Computed values

PtPdRu2Si4 [Pm]
functional: MACE-MPA-0 (machine-learned potential)
shear modulus (Hill average): 82.28 GPa
Young's modulus (Hill average): 213.7 GPa

Ru2Co2NiSi10 [R3m], +0.75% uniaxial strain along [0001]
functional: SevenNet-0 (machine-learned potential)
volume: 13.8 Å³ per atom

RbYTe2 [P63/mmc]
functional: PBE
volume: 38.1 Å³ per atom

CsSrI3 [P1]
functional: PBE
calculated smallest direct gap: 3.875 eV

YTaO4 [Cmmm]
functional: MACE-MPA-0 (machine-learned potential)
shear modulus (Hill average): 75.10 GPa
Young's modulus (Hill average): 196.5 GPa
Poisson's ratio (Hill average): 0.308
longitudinal speed of sound in a polycrystal: 6.314 km/s
transverse speed of sound in a polycrystal: 3.324 km/s
elastic Debye temperature: 463.7 K
experimental value: YTaO4 (P2/c): Young's modulus = 182 GPa (film, nanoindentation)

NaBaBi [P-62m], +2.25% biaxial strain in the (0001) plane, other dimensions held
functional: HSE06@PBE
calculated smallest direct gap: 0.772 eV

BaSrTi2O6 [Pmm2], +1.5% uniaxial strain along [100]
functional: vdW-DF-cx
remark: doubtful
hole mass (harmonic mean over directions): 1.152 m_e

LaAsP2 [C2/m], -1.5% biaxial strain in the (010) plane
functional: PBEsol
lattice constant a: 8.945 Å
lattice constant b: 7.404 Å
lattice constant c: 5.304 Å
density: 5.642 g/cm³
mean distance to the nearest neighbour: 2.481 Å
shortest distance from P to its first shell of neighbours: 2.256 Å

2H-WS2 [P63/mmc]
functional: SevenNet-l3i5+D3(BJ) (machine-learned potential)
remark: without LO-TO splitting
highest zone-center phonon: 439 cm⁻¹
experimental value: highest zone-centre phonon = 438.3 cm⁻¹ (powder, 300 K, infrared reflectance)

NiCuAl2 [P4/mmm], -4.5% biaxial strain in the (110) plane
functional: LDA
remark: without LO-TO splitting
highest zone-center phonon: 423 cm⁻¹

Ca2ZrTiO4S2 [I4mm], on the lattice of Pb2ZrTiO4S2
functional: LDA
lowest optical phonon at the zone centre (negative if imaginary): 138.1 cm⁻¹
mean electronic relative permittivity: 5.470

Sr2ZrTiO6 [Fm-3m]
functional: PBEsol
electron effective mass: 0.57 electron masses

MnFePd3Ni3 [P-4m2], -1.6% biaxial strain in the (100) plane
functional: PBEsol
density of states within about 0.2 eV of the Fermi level: 0.683 states/eV per atom
spin polarisation near the Fermi level: -38.54 %
largest spin moment on one atom: 3.653 μB
energy relative to the unstrained cell: 5.143 meV/atom
mean in-plane stress, positive in tension: -4.158 GPa

TiNiSi4 [Amm2]
functional: PBE
density of states within about 0.2 eV of the Fermi level: 0.557 states/eV per atom

GeSi2 [Imm2], at 0.5 GPa
functional: LDA
volume: 20.1 Å³ per atom

Ba2CoMoO6 [Fm-3m]
functional: r2SCAN
density of states within about 0.2 eV of the Fermi level: 0.465 states/eV per atom
spin polarisation near the Fermi level: -100 %
largest spin moment on one atom: 2.713 μB
experimental value: ordered moment = 2 μB (for Co, 4 K, neutron diffraction)

PbNbCSn [P3m1]
functional: PET-OMat-S (machine-learned potential)
elastic constant C44: 25.28 GPa
Poisson's ratio (Hill average): 0.305
longitudinal speed of sound in a polycrystal: 3.375 km/s
transverse speed of sound in a polycrystal: 1.788 km/s
elastic Debye temperature: 213.2 K

Mg3Se2S [Imm2]
functional: LDA
calculated band gap: 2.67 eV

SrBi [Cmcm]
functional: PBE
calculated band gap: 0.00 eV

TaWS2Se2 [P3m1], -1.5% uniaxial strain along [11-20]
functional: optB88-vdW
density of states within about 0.2 eV of the Fermi level: 0.432 states/eV per atom

Al3B5N8 [P3m1], at 3 GPa
functional: LDA
density of states within about 0.4 eV of the Fermi level: 0.178 states/eV per atom

Eu2Fe15Ga2B3 [R-3m]
functional: PBE+U
largest spin moment on one atom: 6.730 μB

Nb2WTiO8 [Pm], -0.8% biaxial strain in the (001) plane
functional: PBE
volume: 11.4 Å³ per atom

Fe2CoPd [P4/mmm], +1.6% uniaxial strain along [100]
functional: PBE
magnetic moment: 1.94 μB per atom